Computed values

Calculations on rhombohedral Cr2Se3 (space group R-3) with DFT-PBEsol yield a max. atomic spin moment m$_s$ of 3.065 μB. Measurements on Cr2Se3 (R-3) find an ordered moment of 2.6 μB (for Cr, 6.5 K, quoted from the magnetic structure study of Adachi et al.).

Calculations on LaYAl$_2$O$_6$ (space group I$\bar{4}$2m, tetragonal) (ε$_{biax}$ = +3% in the (001) plane, all other strains zero) with DFT-PBE yield a calculated band-gap energy of 3.75 eV.